Simulation summary

hafnium tungsten molybdenum nitride (HfW2Mo3N6) (P-3m1, trigonal), external pressure of 2 GPa by GGA-PBEsol => unit cell dimension a 2.854 Å, c 17.13 Å, density ρ 12.62 g/cc, mean nearest-neighbour (NN) spacing 2.166 Å, minimum first-shell coordination distance d_min of Mo 2.154 Å, longest Mo–neighbour distance in the first coordination sphere 2.191 Å
Li2TaNbO6 (R3), -2.4% biaxial strain in the (0001) plane by GGA-PBE => unit cell dimension a 5.062 Å, c 14.15 Å, density ρ 6.089 g/cc, mean nearest-neighbour (NN) spacing 1.918 Å, minimum first-shell coordination distance d_min of O 1.893 Å, longest O–neighbour distance in the first coordination sphere 2.268 Å
ordered ScGa0.5Al0.5O3 (R3, rhombohedral) by GGA-PBE => unit cell dimension a 5.151 Å, c 13.91 Å, density ρ 4.405 g/cc, mean nearest-neighbour (NN) spacing 1.964 Å
α-quartz SiO2, under uniaxial strain of +1% in the [0001] direction by GGA-PBE => unit cell dimension a 5.022 Å, c 5.573 Å, density ρ 2.459 g/cc, mean nearest-neighbour (NN) spacing 1.626 Å, minimum first-shell coordination distance d_min of O 1.626 Å, longest O–neighbour distance in the first coordination sphere 1.629 Å; vs experiment: unstrained SiO2 (α-quartz, P3121): a = 4.913, c = 5.405 Å; unstrained SiO2 (β-quartz (low-temperature, trigonal), P3121): density 2.65 g/cm³ (298 K)
kagome FeGe by GGA-PBEsol => unit cell dimension a 4.900 Å, c 3.979 Å, density ρ 7.737 g/cc, mean nearest-neighbour (NN) spacing 2.443 Å, minimum first-shell coordination distance d_min of Fe 2.441 Å, longest Fe–neighbour distance in the first coordination sphere 2.450 Å; vs experiment: a = 4.983, c = 4.049 Å (B35 (CoSn-type) kagome, above CDW transition, single crystal, 150 K, synchrotron single-crystal XRD)
Zn2AsI (P-6m2, hexagonal), external pressure of 2 GPa by GGA-PBEsol => unit cell dimension a 3.838 Å, c 6.585 Å, density ρ 6.573 g/cc, mean nearest-neighbour (NN) spacing 2.669 Å, minimum first-shell coordination distance d_min of I 2.990 Å, longest I–neighbour distance in the first coordination sphere 2.990 Å
cotunnite-type CaH2, -0.8% (010) biaxial strain by GGA-PBE => unit cell dimension a 5.854 Å, b lattice parameter 3.587 Å, c 6.711 Å, density ρ 1.984 g/cc, mean nearest-neighbour (NN) spacing 2.282 Å, minimum first-shell coordination distance d_min of Ca 2.237 Å; vs experiment: CaH2 (Pnma): a = 5.925, b = 3.581, c = 6.776 Å (diffraction, on the paper's own axes); unstrained CaH2 (Pnma): density 1.9 g/cm³ (298 K)
In2NI (R3m, rhombohedral) by PBE+D3(BJ) => unit cell dimension a 3.692 Å, c 26.27 Å, density ρ 5.952 g/cc, mean nearest-neighbour (NN) spacing 2.623 Å
ordered CdS0.5Se0.5 (R3m, rhombohedral), +0.5% (0001) biaxial strain by GGA-PBE => unit cell dimension a 4.309 Å, c 83.79 Å, density ρ 4.966 g/cc, mean nearest-neighbour (NN) spacing 2.611 Å, minimum first-shell coordination distance d_min of Cd 2.569 Å, longest Cd–neighbour distance in the first coordination sphere 2.685 Å
cesium gadolinium bromide (Cs3Gd2Br9) (R-3c, rhombohedral) by PBE+U => unit cell dimension a 14.03 Å, c 20.18 Å; vs experiment: a = 13.721, c = 19.39 Å (Cs3Tl2Cl9 type, Guinier powder diffraction)
WHf2SiO8 (Pm, monoclinic) by r²SCAN => unit cell dimension a 4.684 Å, b lattice parameter 2.991 Å, c 9.393 Å, density ρ 8.794 g/cc, mean nearest-neighbour (NN) spacing 1.922 Å, interaxial angle β in the conventional cell 90.09 °
VCoSn intermetallic (P-62c, hexagonal) by GGA-PBE => unit cell dimension a 6.941 Å, c 6.544 Å
ordered Cd0.5Hg0.5Se (P3m1, trigonal) by GGA-PBEsol => unit cell dimension a 4.329 Å, c 7.062 Å, density ρ 6.823 g/cc, mean nearest-neighbour (NN) spacing 2.647 Å, smallest separation between any mercury atom and another atom 2.655 Å
strontium ruthenium tin oxide (Sr2RuSnO6) (I4/m, tetragonal) by GGA-PBE => unit cell dimension a 5.676 Å, c 8.195 Å, density ρ 6.177 g/cc, mean nearest-neighbour (NN) spacing 2.132 Å, minimum first-shell coordination distance d_min of Ru 1.985 Å, longest Ru–neighbour distance in the first coordination sphere 2.038 Å
ordered Cd0.25Zn0.75S (P3m1, trigonal) by GGA-PBEsol => unit cell dimension a 3.858 Å, c 25.49 Å, density ρ 4.415 g/cc, mean nearest-neighbour (NN) spacing 2.339 Å, minimum first-shell coordination distance d_min of S 2.308 Å, longest S–neighbour distance in the first coordination sphere 2.508 Å
Hf9MoCr3Mn intermetallic (P6_3/mmc, hexagonal) by GGA-PBE => unit cell dimension a 8.577 Å, c 8.186 Å
Pr2Mn4Co13 intermetallic (R3m, rhombohedral) by GGA-PBE => unit cell dimension a 8.439 Å, c 12.35 Å
IrCo3 intermetallic (Cmc2_1, orthorhombic), +0.8% (001) biaxial strain by GGA-PBE => unit cell dimension a 8.358 Å, b lattice parameter 5.175 Å, c 4.469 Å, density ρ 12.68 g/cc, mean nearest-neighbour (NN) spacing 2.539 Å, minimum first-shell coordination distance d_min of Co 2.537 Å
lithium iron nickel oxide (Li4Fe3NiO8) (R-3m, rhombohedral), -3.6% (0001) biaxial strain by GGA-PBEsol => unit cell dimension a 5.435 Å, c 14.44 Å, density ρ 5.150 g/cc, mean nearest-neighbour (NN) spacing 1.941 Å, minimum first-shell coordination distance d_min of Ni 1.955 Å, longest Ni–neighbour distance in the first coordination sphere 1.955 Å
calcium manganese copper oxide (Ca2Mn2CuO5) (Cmmm, orthorhombic) by PBE+U => unit cell dimension a 4.046 Å, b lattice parameter 19.96 Å, c 3.221 Å
ordered WSe1.5Te0.5, freestanding sheet, -1.5% in-plane uniaxial strain perpendicular to the shortest lattice vector by GGA-PBEsol => unit cell dimension a 3.333 Å, b lattice parameter 5.659 Å, mean nearest-neighbour (NN) spacing 2.544 Å, geometric thickness (center to center of the outermost atoms) 3.572 Å, minimum first-shell coordination distance d_min of W 2.510 Å, longest W–neighbour distance in the first coordination sphere 2.701 Å
VGe3 (Pm-3n), +1.5% uniaxial strain along [111] by GGA-PBEsol => unit cell dimension a 5.015 Å, density ρ 7.083 g/cc, mean nearest-neighbour (NN) spacing 2.576 Å, minimum first-shell coordination distance d_min of Ge 2.507 Å, longest Ge–neighbour distance in the first coordination sphere 3.104 Å, mean ε_trans -0.762 %
ordered Sr0.5Ca0.5TiO3 (P4mm, tetragonal) by r²SCAN => unit cell dimension a 3.883 Å, c 7.795 Å, density ρ 4.512 g/cc, mean nearest-neighbour (NN) spacing 2.067 Å
TiNbN2 (C2/m) by GGA-PBEsol => unit cell dimension a 13.23 Å, b lattice parameter 3.023 Å, c 6.104 Å, density ρ 7.072 g/cc, mean nearest-neighbour (NN) spacing 2.109 Å, interaxial angle β in the conventional cell 103.2 °
Ga3B3N5As (P3m1, trigonal), external pressure of 2 GPa by r2SCAN+rVV10 => unit cell dimension a 2.796 Å, c 17.53 Å, density ρ 5.409 g/cc, mean nearest-neighbour (NN) spacing 1.715 Å, minimum first-shell coordination distance d_min of As 2.434 Å, longest As–neighbour distance in the first coordination sphere 2.434 Å
BaSrTiSnO6 (Pmmm), at 7.5 GPa by GGA-PBE => unit cell dimension a 4.013 Å, b lattice parameter 5.645 Å, c 5.667 Å, density ρ 6.305 g/cc, mean nearest-neighbour (NN) spacing 2.139 Å, minimum first-shell coordination distance d_min of O 1.948 Å
CuInSn intermetallic (P3m1, trigonal) by GGA-PBE => unit cell dimension a 3.503 Å, c 6.231 Å, density ρ 7.452 g/cc, mean nearest-neighbour (NN) spacing 2.723 Å
BeCl2 (P-3m1), -1.6% uniaxial strain along [1-100] by PBE+D3(BJ) => unit cell dimension a 3.200 Å, density ρ 2.567 g/cc, mean nearest-neighbour (NN) spacing 2.208 Å, minimum first-shell coordination distance d_min of Cl 2.208 Å, longest Cl–neighbour distance in the first coordination sphere 2.262 Å, mean ε_trans 0.454 %; vs experiment: unstrained BeCl2 (phase not stated): density 1.9 g/cm³ (specific gravity)
Co5Pt3Pd2 intermetallic (P2/m, monoclinic), ISPIN = 1 by GGA-PBEsol => unit cell dimension a 6.372 Å, b lattice parameter 2.639 Å, c 7.624 Å, density ρ 14.59 g/cc, mean nearest-neighbour (NN) spacing 2.573 Å
LiBe2SiGe (P4/nmm), -1% biaxial strain in the (001) plane by GGA-PBE => unit cell dimension a 3.717 Å, c 10.16 Å, density ρ 2.973 g/cc, mean nearest-neighbour (NN) spacing 2.373 Å, minimum first-shell coordination distance d_min of Be 2.197 Å, longest Be–neighbour distance in the first coordination sphere 2.387 Å
molybdenum chromium sulfide (MoCrS6) (Fm-3m, cubic) by GGA-PBE => unit cell dimension a 9.179 Å, density ρ 2.923 g/cc, mean nearest-neighbour (NN) spacing 2.269 Å
aluminum boride (AlB2) (P6/mmm, hexagonal), -1.5% (0001) biaxial strain by GGA-PBEsol => unit cell dimension a 2.956 Å, c 3.256 Å, density ρ 3.275 g/cc, mean nearest-neighbour (NN) spacing 1.924 Å, minimum first-shell coordination distance d_min of Al 2.359 Å, longest Al–neighbour distance in the first coordination sphere 2.359 Å; vs experiment: unstrained AlB2 (P6/mmm): a = 3.006, c = 3.255 Å; unstrained AlB2 (hexagonal, P6/mmm): density 3.17 g/cm³ (X-ray)